When the (100) surface of CsAlH2 (Cmcm) (5.9 Å film) is calculated with r2SCAN+SOC (remark: doubtful: it includes the strain energy of another functional's geometry), the surface energy per unit area is 0.3 J/m2.

We ran GGA-PBEsol on ordered PdSe₀.₅S₁.₅ (#4) and found that its mean atomic volume is 19 Å^3/atom.

We ran SevenNet-l3i5 (machine-learned potential) on a neutral missing Ta atom (site 2 of 3) in Ta₅Nb₆Pd (#71) (24-atom supercell, referenced to the pure elements) and found that its E_form is 2.1 eV.

When a neutral Pb-on-Se antisite in Pb₃SnS₃Se (#160) (supercell size: 32 atoms) is calculated with HSE (remark: doubtful: the moment doesn't fit the electron count, so bands are partly filled on this k-mesh), the calculated HOMO-LUMO energy gap ΔE_HL is 0.000 eV, the net μ_spin per cell is 1.25 μ_B and the largest local spin magnetic moment μ_spin is 0.377 μ_B.

We ran r²SCAN on a neutral missing Ru atom (14-fold site) in Ru₃Ir₂Cu₂Al₃ (#2) (supercell size: 30 atoms) (remark: doubtful: the result may have an error that comes from the set-up or the analysis) and found that its average outward movement of the atoms coordinating the defect site is -0.031 Å.

When CaMgCu (#14) is calculated with MS-PBEl (remark: doubtful: it includes the strain energy of another functional's geometry), the formation energy from the elements is -0.1 eV per atom.

When the (010) surface of AgZnInTe3 (Cm) (6.7 Å film) is calculated with HSE, the calculated direct gap E_g,dir is 1.828 eV.

We ran r2SCAN+rVV10 on a (101) slab of Sr₈Ca (#139) (10.6 Å thin film) and found that its WF is 2.5 eV.

When Zr₃Rh₂AuAl₃ (#189) is calculated with r2SCAN+SOC, the density of states N(E) averaged over approximately E_F ± 0.2 eV is 0.322 states/eV per atom.

We ran r²SCAN on the (10-10) surface of ScTiIr (P-62m) (15.0 Å film) and found that its surface energy per unit area is 2.1 J/m2.

When bismuth orthotantalate (#2) is calculated with SCAN0, the calculated largest E_g near the Fermi energy is 5.151 eV and the calculated HOMO-LUMO energy gap ΔE_HL is 5.151 eV. In the lab, it shows a band gap of 3.06 eV (powder, UV-vis diffuse reflectance).

We ran DD-r2SCANH on a neutral missing I atom (site 2 of 2) in Sn₃Br₂I₄ (#164) (supercell size: 36 atoms) and found that its calculated HOMO-LUMO energy gap ΔE_HL is 0.918 eV, its net μ_spin per cell is 1 μ_B and its largest local spin magnetic moment μ_spin is 0.123 μ_B.

When SrAl (#12) is calculated with r²SCAN, the density of states N(E) averaged over approximately E_F ± 0.4 eV is 0.616 states/eV per atom.

We ran LDA on Ni replacing Co (next to 2 Cu and 6 Sn) in Co₂AuCu₃Sn₆ (#149) (1/6 substitution) (remark: doubtful: it includes the strain energy of another functional's geometry) and found that its ΔE_sub is -0.2 eV.

When a (100) slab of BeHg₃Te₄ (#121) (6.3 Å thin film) is calculated with HSE, the VBM depth below vacuum is 5.8 eV.

We ran MACE-MPA-0 (machine-learned potential) on MnRuBiP₃ (#6) and found that its formation energy from the elements is -0.2 eV per atom.

When a freestanding sheet of In₂Ga₂Se₃Te is calculated with WC (remark: doubtful), the VBM depth below vacuum is 5.9 eV.

We ran r2SCAN+rVV10 on CrCo3Te4Br4 (P1) (remark: doubtful: it includes the strain energy of another functional's geometry) and found that its mixing energy relative to CoTeBr and CrTeBr in the C2/m structure is 17.17 meV/atom.

When a neutral Ir-on-Pt antisite in W₂Ir₉Pt (#123) (48-atom supercell, referenced to the pure elements) is calculated with GGA-PBEsol, the E_form is 0.3 eV.

When WMo₂Cr (#216) is calculated with LDA (remark: doubtful), the largest local spin magnetic moment μ_spin is 0.202 μ_B.

We ran HISS on a (110) slab of Ti₂V₂GaS₈ (#44) (9.7 Å thin film) (remark: doubtful) and found that its electron affinity is 5.1 eV.

When L12 Fe₃Ni is calculated with GGA-PBEsol, the density of states N(E) averaged over approximately E_F ± 0.2 eV is 1.475 states/eV per atom, the electron spin polarization in an energy window around E_F is 16.84 % and the largest local spin magnetic moment μ_spin is 1.860 μ_B.

When a neutral Ge vacancy in BaMg2AgGe (I4mm) (25-atom cell, from the pure elements) is calculated with r²SCAN, the E_form is 2.0 eV.

We ran r2SCAN+D3(BJ)-ATM on a neutral missing Zn atom (next to 10 Zn) in ZrPdZn₁₁ (#2) (supercell size: 26 atoms) and found that its density of states N(E) averaged over approximately E_F ± 0.4 eV is 0.340 states/eV per atom.

When namansilite (NaMnSi₂O₆) is calculated with optB88-vdW+U, the largest local spin magnetic moment μ_spin is 3.817 μ_B.

We ran WC on a (101̄0) slab of SrSiV₂O₈ (#147) (9.2 Å thin film) and found that its VBM depth below vacuum is 8.2 eV.

When a neutral Ag-on-Sb antisite in Ba₃AgSb₂O₉ (#164) (45-atom supercell, referenced to the pure elements) is calculated with LDA (remark: doubtful: it includes the strain energy of another functional's geometry), the E_form is 4.4 eV.

When Mo₂Co₂IrSi₄ (#8) is calculated with GGA-PBEsol, the mean atomic volume is 14 Å^3/atom.

We ran HSE on a neutral Sb-on-Ga antisite (site 2 of 3) in In₂Ga₃AsSb₄ (#8) (supercell size: 30 atoms) and found that its calculated HOMO-LUMO energy gap ΔE_HL is 0.000 eV.

We ran GGA-PBEsol on scandium orthotantalate (#31) and found that its formation energy from the elements is -3.1 eV per atom.

We ran r2SCAN+SOC on Ga₂Sn₂Bi (#127) and found that its formation energy from the elements is 0.2 eV per atom.

We ran GGA-PBEsol on Ag₃Cu₂Al₂ (#160) and found that its density of states N(E) averaged over approximately E_F ± 0.2 eV is 0.290 states/eV per atom.